Calculated properties

At the GGA-PBE level, a neutral aluminum-on-magnesium antisite defect (Al$_{\mathrm{Mg}}$) (next to 4 Al, 2 In and 6 Mg) in ordered MgAl$_{0.5}$In$_{0.5}$ in P2/m, #10 (32-atom simulation cell, with respect to the elemental phases) (remark: doubtful: it includes the strain energy of another functional's geometry) shows a formation energy E$_{f}$ of 0.2 eV.

At the WC level, Ta4MnS8 in P63/mmc (remark: doubtful) shows a N(E) within ~0.4 eV of E$_{F}$ of 0.359 states/eV per atom and a spin polarization P close to the Fermi level of 25.30 %.

According to r2SCAN+rVV10, the (11$\bar{2}$0) InBP$_{2}$ surface in R3m, #160 (film 7.2 angstroms in thickness) has a VBM depth below vacuum of 5.2 eV.

According to r2SCAN+D3(BJ), CuSe in P4/nmm, #129 has a V/N of 19 Å³/atom. When CuSe (P63/mmc) is measured, the volume is 19.31 Å³/atom (diffraction).

At the GGA-PBE level, Si$_{3}$Ge$_{2}$C$_{3}$ in Fmm2, #42 shows a computed VBM–CBM gap of 0.5 eV.

According to GGA-PBEsol, a neutral aluminum vacancy defect (Vac$_{\mathrm{Al}}$) (site 3 of 5) in Al$_{5}$InAs$_{6}$ in Cm, #8 (36-atom simulation cell) has an average outward displacement of the defect's nearest neighbors of -0.241 Å and a largest atomic shift in the host crystal of 0.600 Å.

According to PET-MAD-S 1.6 (machine-learned potential), the (100) PdSeS surface in Pca2$_{1}$, #29 (film 5.7 angstroms in thickness) has a surface energy of 0.8 J/m².

According to HSE06@PBE, CdHfO3 in C2/m has a computed minimum vertical band gap of 4.266 eV.